First-principles data

Task: estimate the r²SCAN result for AlN (space group F-43m) (-1.6% biaxial strain in the (001) plane).
Answer: mean atomic volume 10 Å3/atom
In experiments on unstrained AlN (P63mc), the volume is 10.43 Å³/atom (diffraction).

Task: estimate the MACE-MPA-0 (machine-learned potential) result for In3As2Sb (space group No. 156).
Answer: elastic stiffness c44 15.71 GPa, Voigt-Reuss-Hill Poisson ratio ν_VRH 0.327, Vickers hardness H_V from an empirical formula 2.724 GPa, speed of sound (longitudinal, polycrystalline) 3.624 km s⁻¹, S-wave velocity of the polycrystalline material 1.837 km s⁻¹ and Debye temperature from elastic constants 193.3 K

Task: estimate the GFN1-xTB (tight binding) result for wurtzite boron nitride ((11-20) plane strained biaxially by -1.6%).
Answer: mean atomic volume 6 Å3/atom
Experiment gives unstrained BN (F-43m) a volume of 5.91 Å³/atom (diffraction).

Q: What does RPBE give for ordered Sn1.5Ge1.5N4 (space group No. 5)?
A: The hole conductivity effective mass (directional harmonic mean) is 1.550 m_0.

Task: estimate the GGA-PBE result for Pd2Ge (space group No. 62).
Answer: density ρ 10.16 g/cc, mean distance to the closest neighbouring atom 2.486 Å, lattice parameter a 6.518 Å, b 3.763 Å, unit cell dimension c 7.611 Å and Pd-site bond length averaged over the 13 nearest neighbours 2.907 Å
When Pd2Ge (Fe2P type, P-62m) is measured, the density is 10.69 g/cm³ (X-ray density).

Q: What does SevenNet-0 (machine-learned potential) give for A15 Zr3Sn (space group Pm-3n)?
A: The softest optical mode frequency at q = 0 (negative if unstable) is 57.36 cm-1.

Q: What does AM05 give for BaFCl (space group No. 129)?
A: The conduction-band effective mass is 0.60 m_0.

Q: What does GGA-PBE give for a 2D slab of gallium telluride (GaTe)?
A: The conduction-band effective mass is 0.28 m_0.

Q: What does optB88-vdW give for SnGe3S4 (space group Pm)?
A: The mean atomic volume is 23 Å3/atom.

Task: estimate the GFN1-xTB (tight binding) result for Bi2Te2Se (space group No. 166) ((0001) plane strained biaxially by -2%).
Answer: ΔE vs. the undeformed cell 3.633 meV/atom and mean in-plane stress (negative in compression) -1.028 GPa

Task: estimate the SCAN result for IrRuCo2 (space group No. 123).
Answer: density of states N(E) averaged over approximately E_F ± 0.2 eV 1.223 states/eV per atom, mean magnitude of the group velocity on the Fermi surface 3.597 10⁵ m/s, spin polarization ratio near the Fermi energy -8.94 % and maximum local spin moment 1.453 μ_B

Q: What does GGA-PBEsol give for CaCuP (space group P63/mmc) (+0.5% biaxial strain in the (0001) plane) (remark: doubtful: the cell may not be fully relaxed)?
A: The mean atomic volume is 18 Å3/atom.

Task: estimate the MACE-MPA-0 (machine-learned potential) result for chromium dioxide (CrO2) (space group No. 60).
Answer: relative energy (rutile phase = 0) 19.28 meV/atom

Task: estimate the GGA-PBE result for ordered Mg0.5Zn0.5O (space group No. 156) (P3m1-type order, 17% pairs of dissimilar atoms).
Answer: mean atomic volume 12 Å3/atom

Q: What does revPBE give for Na2VAlO4 (space group No. 12) (in the ferromagnetic phase) (remark: doubtful: it includes the strain energy of another functional's geometry)?
A: The formation enthalpy is -2.1 eV atom⁻¹.

Task: estimate the PET-OMAD-S+D3(BJ) (machine-learned potential) result for CsBa2AsBr2 (space group No. 187).
Answer: elastic stiffness c44 16.20 GPa